Simulation summary

crystal & symmetry & case & functional & remark & calculated energy band gap [eV] & expt. \\
\hline
Zn5S2Se2Te & I-4m2 & - & DFT (PBE) & - & 1.0 & - \\
HfGeTi₂O₈ & P3, #143 & - & PBEsol+U & - & 3.8 & - \\
BaSn₅ & - & slab cut parallel to the (11-20) plane, ~8 Å thick, outermost Sn replaced by Ge & DFT-LDA & - & 0.0 & - \\
MnP & - & slab cut parallel to the (100) plane, ~8 Å thick, outermost P replaced by Te & r2SCAN meta-GGA & - & 0.0 & - \\
monoclinic GaTe & - & two-dimensional crystal, number of layers: 2 & PBE+D4 & doubtful: the k-mesh, or the interpolation on it, may be too coarse & 1.0 & GaTe (C2/m): band gap = 1.67 eV (nanostructure, 4 layers, room-temperature photoluminescence peak) \\
MgGeAs₂(110) & I-42d, #122 & 6.3 Å thick film & HSE06 hybrid DFT & - & 1.0 & - \\
Sc₂Ge₂Se₃S₂ & P-3m1, #164 & - & PBE0 & - & 1.9 & - \\
cubic Ag2O & Pn-3m & - & HSE06 hybrid DFT & - & 1.2 & band gap = 1.2 eV (300 K) \\